crystal & symmetry & case & theory & remark & highest zone-center phonon [cm-1] & measured \\
\hline
NbW$_{4}$Mo & C2/m & at p = 6 GPa & hybrid DFT (HSE06) & without LO-TO splitting & 289 & - \\
Co$_{3}$PtN & Pm$\bar{3}$m & biaxially strained by -1% in the (001) plane & hybrid DFT (HSE06) & without LO-TO splitting & 700 & - \\
chalcostibite copper antimony disulfide & Pnma & uniaxially strained by +1.2% along [100] & PET-OMat-S (machine-learned potential) & without LO-TO splitting & 327 & CuSbS2 (chalcostibite, Pnma): highest zone-centre phonon 335 cm⁻¹ (film, Raman) \\
L10 manganese aluminum & - & biaxially strained by -1.6% in the (110) plane & SevenNet-l3i5 (machine-learned potential) & without LO-TO splitting & 323 & - \\
CaCdSe$_{2}$ & R$\bar{3}$m & - & DFT (PBEsol) & without LO-TO splitting & 202 & - \\
CaGeTe2 & P4/mmm & - & DFT (PBEsol) & without LO-TO splitting & 207 & - \\
La3CoSn & Pm-3m & +1.6% biaxial strain in the (111) plane & DFT (PBEsol) & without LO-TO splitting & 129 & - \\
InAl$_{7}$As$_{5}$Bi$_{3}$ & R3m & - & DFT (r2SCAN) & without LO-TO splitting & 373 & - \\
Nb$_{5}$Ag & Cmmm & same cell size and shape as Nb$_{5}$Cu & MACE-MPA-0 (machine-learned potential) & without LO-TO splitting & 226 & - \\
MgPt6Ag & Fm-3m & - & SG4 & without LO-TO splitting & 281 & - \\
YCu$_{2}$Al$_{3}$ & P6/mmm & - & PET-OMAD-S (machine-learned potential) & without LO-TO splitting & 452 & - \\
Mg$_{7}$In & P$\bar{6}$m2 & - & BEEF-vdW & without LO-TO splitting & 259 & - \\
Cu$_{2}$CdSiSSe$_{3}$ & Cm & uniaxially strained by -0.8% along [100] & PBE0 & without LO-TO splitting & 482 & - \\
thallium aluminum molybdate & P$\bar{3}$m1 & - & DFT (r2SCAN) & without LO-TO splitting & 1014 & - \\
Ni2B & I4/mcm & -2% biaxial strain in the (001) plane & PET-MAD-S 1.6 (machine-learned potential) & without LO-TO splitting & 511 & - \\
2H-gallium phosphide & - & biaxially strained by -1.5% in the (10$\bar{1}$0) plane & DFT (r2SCAN) & without LO-TO splitting & 390 & unstrained GaP (zincblende, F-43m): highest zone-centre phonon 365 cm⁻¹ (quoted experimental phonon frequency) \\